First-principles data

* TlOsF6 (R-3m): DFT-r2SCAN formation energy -2.08 eV atom⁻¹
* RbCmO2 (R-3m, rhombohedral): DFT-r2SCAN formation energy -2.72 eV atom⁻¹
* IrSb3 (Im-3): DFT-r2SCAN formation energy -0.40 eV atom⁻¹ [observed: formation enthalpy -0.4716 eV/atom (powder, high-temperature direct synthesis calorimetry)]
* CrO8Rb3 (I-42m, tetragonal): DFT-r2SCAN formation energy -1.26 eV atom⁻¹
* Sr2MgAu3Zn4 (P-4m2): DFT-r2SCAN formation energy -0.49 eV atom⁻¹
* RbK2CeF8 (I-4m2): DFT-r2SCAN formation energy -3.18 eV atom⁻¹
* AlCa8In2 (Immm, orthorhombic): DFT-r2SCAN formation energy -0.30 eV atom⁻¹
* MnSn2Te3 (Pnma, orthorhombic): r2SCAN+rVV10 formation energy -0.30 eV atom⁻¹
* Ag6Cl12Ru (R-3, rhombohedral): r2SCAN+rVV10 formation energy -0.69 eV atom⁻¹
* zinc-blende PoZn: r2SCAN+rVV10 formation energy -0.27 eV atom⁻¹
* YSc4In15 (P4/mmm): DFT-r2SCAN formation energy -0.42 eV atom⁻¹
* Cs2BO3 (P63/mmc): DFT-r2SCAN formation energy -1.98 eV atom⁻¹
* NbSbTi6 (Amm2, orthorhombic): DFT-r2SCAN formation energy -0.18 eV atom⁻¹
* Na3MgIn3Br8 (R-3m): r2SCAN+rVV10 formation energy -1.31 eV atom⁻¹
* NiMn2Cl6 (C2/m): r2SCAN+U+rVV10 formation energy -1.43 eV atom⁻¹
* Hf2Ni2Bi (P4/mbm): DFT-r2SCAN formation energy -0.37 eV atom⁻¹
* CaCr2O14P4 (P1, triclinic): r2SCAN+U formation energy -2.60 eV atom⁻¹
* AlCa2Ni4P3 (P-4m2, tetragonal): DFT-r2SCAN formation energy -0.84 eV atom⁻¹
* C11H12O5N2 (P1): r2SCAN+rVV10 formation energy -0.28 eV atom⁻¹
* AgZn2Al6 (C2/c): DFT-r2SCAN formation energy 0.11 eV atom⁻¹
* NiTe2Se2 (C2/m): r2SCAN+rVV10 formation energy -0.10 eV atom⁻¹
* NdMo2SbO9 (C2/c): DFT-r2SCAN formation energy -2.38 eV atom⁻¹
* CaMgPd6 (P4/mmm, tetragonal): DFT-r2SCAN formation energy -0.49 eV atom⁻¹
* Cs4ZnS3 (P21/c): r2SCAN+rVV10 formation energy -1.28 eV atom⁻¹